formula & space group & case & lab value & functional & remark & result \\
\hline
NaAgF2 & P21/m & +2% uniaxial strain along [100], other dimensions held & - & PBEsol & - & energy relative to the unstrained cell 1.551 meV/atom; uniaxial stress, positive in tension 1.781 GPa \\
Ag$_{4}$PdPt & Pmmm & - & - & PBEsol & - & formation energy 0.0 eV per atom \\
AlInN$_{4}$Sc$_{2}$ & Pm & -2% uniaxial deformation along [010] & - & LDA & - & calculated smallest direct gap 1.985 eV \\
AgIn2AlF6 & Fm-3m & - & - & LDA & - & mean electron effective mass 0.48 electron masses \\
InTi & P4/mmm & - & - & MS2 & - & density of states within about 0.2 eV of the Fermi level 0.705 states/eV per atom; mean Fermi velocity 4.081 10⁵ m/s \\
Ir$_{3}$Pb$_{2}$Sn & R32 & - & - & r²SCAN+SOC & - & formation energy 0.1 eV per atom \\
L10 CoPt & - & +1.2% uniaxial deformation along [110] & unstrained CoPt (P4/mmm): net moment 1.2 μB/atom & BEEF-vdW & - & net magnetic moment 1.2 μB per atom \\
NbSiTa & I4/mmm & - & - & HSE06 & - & density of states within about 0.4 eV of the Fermi level 0.394 states/eV per atom \\
Hf$_{2}$IrMn$_{3}$ & R$\bar{3}$m & under biaxial strain of -3% in the (11$\bar{2}$0) plane & - & r2SCAN & not the ground state & strain normal to the (11-20) plane 0.625 % \\
RuAl7 & P4/mmm & - & - & HSE06 & - & density of states within about 0.2 eV of the Fermi level 0.357 states/eV per atom \\
ZnCdGa4O8 & C2/m & - & - & HSE06 & - & calculated band gap 2.7 eV \\
Cl2LiRb & P4/nmm, #129 & - & - & r2SCAN & without LO-TO splitting & highest zone-center phonon frequency 398 cm⁻¹ \\
Cs2Ag2SeTe & P-6m2 & on the lattice of Rb2Ag2SeTe & - & HISS & - & calculated band gap 1.5 eV \\
BIn$_{3}$P$_{4}$ & P$\bar{4}$m2 & in the Ga$_{3}$BP$_{4}$ lattice & - & HSE06 & - & calculated smallest direct gap 0.502 eV \\
Ag$_{3}$AuSeTe & R3 & +1.6% equibiaxial strain in (0001), other strain components zero & - & r2SCAN & without LO-TO splitting & highest zone-center phonon frequency 199 cm⁻¹ \\
BaCa$_{2}$OP$_{2}$Sr & I4mm & +0.5% uniaxial deformation along [001] & - & HSE06 & - & volume 25 Å³ per atom \\
NbSbW2 & P42/mmc, #131 & using the Ta2NbSb cell parameters & - & SOGGA11 & - & calculated band gap 0.0 eV \\
Al$_{4}$GaN$_{2}$P$_{3}$ & I$\bar{4}$m2 & - & - & PBEsol & - & lowest optical phonon at the zone centre (negative if imaginary) 87.37 cm⁻¹ \\
CN$_{3}$TaZr$_{3}$ & Amm2 & - & - & PBEsol & - & density of states within about 0.2 eV of the Fermi level 0.318 states/eV per atom; shear modulus (Hill average) 174.1 GPa; Young's modulus (Hill average) 432.1 GPa; Poisson's ratio (Hill average) 0.241; longitudinal speed of sound in a polycrystal 7.499 km/s; transverse speed of sound in a polycrystal 4.380 km/s \\
AsCuNa$_{2}$S$_{4}$ & I$\bar{4}$2m & - & - & r2SCAN & - & lowest optical phonon at the zone centre (negative if imaginary) 74.89 cm⁻¹ \\
GeO$_{4}$Si & I4$_{1}$md & +2% uniaxial deformation along [110] & - & r2SCAN & without LO-TO splitting & highest zone-center phonon frequency 902 cm⁻¹ \\
MgPb2SnS4 & P2/m & -1.2% uniaxial strain along [100] & - & PBEsol & without LO-TO splitting & highest zone-center phonon frequency 243 cm⁻¹ \\
Ba$_{3}$La & P$\bar{6}$m2 & - & - & r2SCAN & - & volume 55 Å³ per atom \\
Br$_{4}$MnRb$_{2}$ & I4/mmm & - & - & MACE-MPA-0 (machine-learned potential) & not the ground state; without LO-TO splitting & highest zone-center phonon frequency 129 cm⁻¹ \\